Calculations on Ba2CaGa6 (No. 191) with DFT-r2SCAN yield a formation energy of -0.57 eV per atom.
Calculations on FeNbV2O8 (Cmmm) with r²SCAN+U yield a mass per unit volume of 5.00 g cm⁻³ and a formation energy with respect to competing phases of 29 meV per atom.
With DFT-r2SCAN, we obtain for EuGa2H8 (No. 82) a mass per unit volume of 3.58 g cm⁻³, a formation energy with respect to competing phases of 67 meV per atom and an E_coh of 2.59 eV per atom.
Calculations on Li2EuO2 (No. 164) with DFT-r2SCAN yield a shear modulus of elasticity of 60.6 GPa and a tensile modulus of 147 GPa.
Calculations on Ca2Co4GaP3 (No. 38) with DFT-r2SCAN yield a maximum magnetic moment on an individual atom of 0.56 μ_B, a μ0M of 0.00 T, a magnitude of the spin polarization at the Fermi level of 0.0 % and an E(lowest non-FM order) − E(FM) of -1 meV per magnetic atom.
Calculations on Y2MnFeO7 (No. 74) with r²SCAN+U (remark: the magnetic order is undecided) yield a total magnetic moment per atom of 0.09 Bohr magnetons per atom.
With r²SCAN+rVV10, we obtain for barium hexafluoronickelate(IV) (No. 148) a volume of 12.8 Å³ per atom.
With r²SCAN+U, we obtain for FeRh2BO6 (No. 62) a volume of 9.8 Å³ per atom.
With r²SCAN+D4, we obtain for Hf2TiS6 (No. 162) a mass per unit volume of 5.08 g cm⁻³ and a formation energy with respect to competing phases of 14 meV per atom.
Calculations on Sc2MnCo3 (No. 166) with DFT-PBE yield a formation energy of -0.32 eV per atom.
With DFT-r2SCAN, we obtain for CsNiO2 (No. 15) a formation energy of -1.31 eV per atom.
Calculations on manganese germanium phosphide (No. 122) with DFT-PBE yield a mass per unit volume of 3.87 g cm⁻³, a formation energy with respect to competing phases of 275 meV per atom and an E_coh of 3.74 eV per atom.
With DFT-PBE, we obtain for K2CoCl6 (No. 225) a volume of 26.2 Å³ per atom.
Calculations on MgPt2Ga (P4/mmm) with DFT-r2SCAN yield a mass per unit volume of 13.46 g cm⁻³, a formation energy with respect to competing phases of 5 meV per atom, an E_coh of 4.79 eV per atom and a total density of states (TDOS) at EF of 0.20 per eV per atom.
With DFT-r2SCAN, we obtain for λ-ditantalum pentoxide (No. 55) a volume of 12.3 Å³ per atom. Measurements on Ta2O5 (Pmmm) find a volume of 12.73 Å³/atom (diffraction).
Calculations on Mn3As2 (No. 129) with DFT-r2SCAN yield a total magnetic moment per atom of 0.00 Bohr magnetons per atom. As measured, Mn3As2 (C2/m) has a saturation moment per atom of 0.1938 μB (magnetometry).
Calculations on KLiMnSe2 (I-4m2) with DFT-r2SCAN yield a total magnetic moment per atom of 0.00 Bohr magnetons per atom.
Calculations on K2AgCoBr6 (P21/c) with r²SCAN+rVV10 yield a volume of 27.6 Å³ per atom.
Calculations on K2MnPdBr6 (No. 14) with r²SCAN+U+rVV10 yield a volume of 28.1 Å³ per atom.
With r²SCAN+U+rVV10, we obtain for Rb2LiMoCl6 (No. 146) a volume of 25.6 Å³ per atom.
With r²SCAN+rVV10, we obtain for RbNaLu2O4 (No. 166) a total magnetic moment per atom of 0.00 Bohr magnetons per atom.
With r²SCAN+rVV10, we obtain for Rb2Sn2S3 (No. 199) a shear modulus of elasticity of 2.6 GPa and a tensile modulus of 7.4 GPa.
With DFT-r2SCAN, we obtain for Rb2Na3TlO4 (Ibam) a first-stage gravimetric O2 release capacity of 2.4 %.
With r²SCAN+D4, we obtain for sulfur(IV) chloride (No. 12) a mass per unit volume of 2.01 g cm⁻³ and a formation energy with respect to competing phases of 51 meV per atom.
Calculations on AlMoCl6 (No. 162) with r²SCAN+rVV10 yield a total magnetic moment per atom of 0.00 Bohr magnetons per atom.
Calculations on LiVF6 (No. 148) with r²SCAN+U yield a total magnetic moment per atom of 0.00 Bohr magnetons per atom.
Calculations on molybdenum oxide tribromide (No. 102) with r²SCAN+rVV10 yield a formation energy of -1.08 eV per atom. In experiments on MoOBr3 (phase not stated), the formation enthalpy is -464 kJ/mol.
With DFT-r2SCAN, we obtain for NpCuPO (No. 129) a maximum magnetic moment on an individual atom of 2.81 μ_B, a μ0M of 0.00 T, a magnitude of the spin polarization at the Fermi level of 0.0 % and an E(lowest non-FM order) − E(FM) of -7 meV per magnetic atom.
With r²SCANh, we obtain for zirconium(IV) oxide (No. 137) a total magnetic moment per atom of 0.00 Bohr magnetons per atom.
With derived from G0W0 with the Bethe-Salpeter equation (from r²SCAN), we obtain for barium aluminum tantalate (No. 225) a theoretical absolute difference between the optical band gap and 5.2 eV of 0.35 eV.
Calculations on Sc3CoAl3Si2 (No. 189) with DFT-PBE yield a total magnetic moment per atom of 0.00 Bohr magnetons per atom.
With DFT-r2SCAN, we obtain for MnRu2 (No. 62) a formation energy of -0.01 eV per atom.